According to a learned potential, at 300 K with vibrations, on a structure that the potential relaxed and DFT didn't, cubic neodymium lutetium nitride Nd₃LuN₃ (space group Pm3̄m) has a volume at 300 K from a machine-learned potential including vibrational effects of 17.79 Å3/atom.
According to DFT-HSE06, RbInSi2S6 (space group I4/mcm) has a calculated direct gap Eg^dir of 4.07 eV.
At the GW (G0W0@r2SCAN) level, Li2BaGeSe4 (space group I-42m) shows a calculated band gap Eg of 3.03 eV. As measured, it has a band gap of 2.4 eV (powder).
At the DFT-r2SCAN level, orthorhombic intermetallic Li₂Mo₃Ir₁₅ (space group Cmcm) (spin polarisation off) shows a calculated band gap Eg of 0.00 eV.
At the DFT-r2SCAN level, tetragonal intermetallic Ba₂Sr₂Hg (space group I4/mmm) shows a mass density of 4.31 g/cm^3 and a cohesion energy of 1.87 eV/atom.
According to r2SCAN, averaged at 300 K, Cs2AgGeCl5 (space group Ima2) has a mean hole effective mass mh* of 3.47 mₑ.
At the r2SCAN+rVV10 level, trigonal silver scandium sulfide AgScS₂ (space group P3m1) shows a mass density of 4.37 g/cm^3, an energy relative to competing phases of 14 meV per atom and a cohesion energy of 4.81 eV/atom.
At the DFT-r2SCAN level, tetragonal ZrOTe (space group P4/nmm) shows a calculated Kane energy EP of the lowest direct interband transition of 0.00 eV and a calculated absorption onset relative to the band gap of 0.49 eV.
According to r2SCAN+rVV10, cubic potassium yttrium indium chloride K₂YInCl₆ (space group Fm3̄m) has a formation energy of -2.10 eV/atom.
According to phonons alone in r2SCAN, at 300 K, tetragonal intermetallic LiNi₂Al₄ (space group I4₁/amd) has a r2SCAN electron mean free path at 300 K of 15.0 nm.
At the DFT-PBEsol level, MgAuCd (space group I4mm) shows a volume of 18.3 Å3/atom.
At the r2SCAN, averaged at 300 K level, rhombohedral MgCd₂TeO₆ (space group R3) shows a mean hole effective mass mh* of 2.51 mₑ.
According to DFT-r2SCAN, triclinic HgSbF₄ (space group P1) has a calculated band gap Eg of 2.97 eV.
According to DFT-PBEsol, NiAl2 (space group Fm-3m) has a mass density of 4.19 g/cm^3 and a density of states at the Fermi level of 0.43 per eV per atom.
According to DFT-r2SCAN, B2O3 (space group P32) has a net magnetic moment μ of 0.00 μB per atom.
At the DFT-r2SCAN level, Li4BaAl (space group P-3m1) shows a net magnetic moment μ of 0.05 μB per atom.
At the DFT-r2SCAN level, ThWO4(TeO3) (space group P21/c) shows a calculated direct gap Eg^dir of 3.74 eV.
At the an independent-particle absorption spectrum (PBEsol, shifted to HSE06's gap) level, Ba2SrUO6 (space group R-3) (gap: HSE06, wavelength: 589, thickness: 500) shows a calculated absorption onset relative to the band gap of 0.55 eV, a variation of the optical absorption onset with polarisation of 0.17 eV, an absorption coefficient at 589 nm of 0.00 per μm, a maximum theoretical power conversion efficiency (PCE) of a solar absorber layer 500 nm thick of 0.0 % and an Abbe coefficient of 34.5.
According to DFT-r2SCAN, Pt5CdSb (space group P4/mmm) has a net magnetic moment μ of 0.00 μB per atom.
At the DFT-r2SCAN level, HgSi2O4 (space group F-43m) shows a mass density of 5.07 g/cm^3, an energy relative to competing phases of 167 meV per atom and a cohesion energy of 5.45 eV/atom.
According to DFT-r2SCAN, tetragonal niobium technetium boride Nb₂TcB₂ (space group P4/mbm) has a volume of 11.9 Å3/atom.
At the r2SCAN, for one domain at 0 K level, chalcopyrite CaGeN₂ shows an absolute value of the piezoelectric charge constant d33 along the c axis of 0.0 pC/N.
At the rev-vdW-DF2 level, orthorhombic Sn₂SeS (space group Pmn2₁) shows a volume of 26.0 Å3/atom.
According to r2SCAN+rVV10, orthorhombic zirconium tin selenide ZrSnSe₄ (space group Cmc2₁) has a lowest zone-centre optical mode frequency of 28 cm^-1 and a highest phonon frequency at Γ with the non-analytical term correction of 302 cm^-1.